TaGaSrS5 in C2/c by r2SCAN → average electron effective mass 0.22 m0
AgNa2AsS4 in I-4 by MACE-MPA-0 (machine-learned potential) (remark: without LO-TO splitting) → highest-frequency Γ mode without LO–TO splitting 354 cm-1
GaB2Sb3 in P3m1 by PBEsol → c33 176.0 GPa, c44 38.94 GPa, isotropic Poisson ratio (VRH) 0.259, calculated Vickers hardness (empirical relation) 6.766 GPa, speed of sound (longitudinal, polycrystalline) 4.796 km/s, polycrystalline shear wave velocity 2.735 km/s
CrTa3 in Immm by r2SCAN → min. optical phonon freq. at Γ (imag. as negative) 132.8 cm-1
WNi2Au in P4/mmm by HSE06 → N(E) within ~0.2 eV of EF 0.376 states/eV per atom, avg. Fermi velocity vF 6.493 10⁵ m/s
Al2Ga2La in I4/mmm by LDA → N(E) within ~0.2 eV of EF 0.427 states/eV per atom
marcasite FeS2, (001)-plane biaxial strain: +0.75% by r2SCAN → longest center-to-vertex distance in the S coordination polyhedron 2.252 Å, strain perpendicular to the (001) plane -0.336 %
MgSc2C2 in P-3m1 by r2SCAN → volume 13.4 A^3/atom
Sn3Pd6Sr2Ba in C2/m by r2SCAN → speed of sound (longitudinal, polycrystalline) 3.600 km/s, polycrystalline shear wave velocity 1.877 km/s, elastic-constant Debye temperature TD 214.7 K
Eu4Sb2O in I4/mmm by PBEsol (remark: without LO-TO splitting) → highest-frequency Γ mode without LO–TO splitting 317 cm-1
PtCu2Al in P4/mmm by optB88-vdW → N(E) within ~0.4 eV of EF 0.349 states/eV per atom
Pd2Ta in I4/mmm by N12 → volume 15.6 A^3/atom [expt.: Pd2Ta (Immm): volume = 15.36 Å³/atom (diffraction)]
RbLiHfF6 in P312 by SCAN+rVV10 → average electron effective mass 0.62 m0
BaB2HfO6 in R-3 by HSE06 → average electron effective mass 1.17 m0
Al2In2N3As in Pmm2 by PBEsol → volume 15.3 A^3/atom
GaNiCu3Zr in R3m by WC → computed band gap Eg 0.00 eV